DFT results

formula & symmetry & experiment & functional & remark & result \\
\hline
Ca₂Mg₅Si₈O₂₂(OH)₂ & C2/m & refractive index = 1.616 (tremolite, single crystal, at 589 nm, single listed index), size of the birefringence = 0.026 (tremolite, at 589 nm) & DFT (PBEsol) & of the electrons alone, at long wavelengths & n 1.67; optical anisotropy Δn 0.0363 \\
Re4Si7 & Cm & - & r2SCAN+D4 & - & E_form -0.5 eV/atom \\
RbCu₂VS₄ & Ama2 & - & DFT (PBE) & - & E_form -0.8 eV/atom \\
phenacite (beryllium orthosilicate) & - & shear modulus = 98.9 GPa (isotropic average of measured elastic constants), C11 = 341.9 GPa (phenacite, single crystal, 298 K), C12 = 148 GPa (phenacite, single crystal, 298 K), C13 = 136 GPa (phenacite, single crystal, 298 K) & DFT (PBE) & - & orientation-averaged shear modulus G 96.0 GPa; effective isotropic Young modulus Y 244 GPa; isotropic transverse contraction ratio 0.268; elastic stiffness constant C11 307 GPa; elastic stiffness constant C12 128 GPa; elastic stiffness constant C13 84.2 GPa \\